Formula & Space group & Case & Method & Remark & Result & experiment \\
\hline
magnesium zinc oxide (MgZn2O3) & Cmc2_1, no. 36 & N atom occupying an O lattice site (site 2 of 3), x_N = 16.7% & LDA & doubtful & computed widest gap near the Fermi level 1.062 eV & MgZn2O3 (alloy, P63mc): band gap 3.99 eV (film, optical transmission) \\
K3NbO8 & I-42m & Rb substituting for K (8-fold site), 1 in 12 & optB88-vdW & - & computed widest gap near the Fermi level 2.832 eV; computed gap between filled and empty levels 2.832 eV & - \\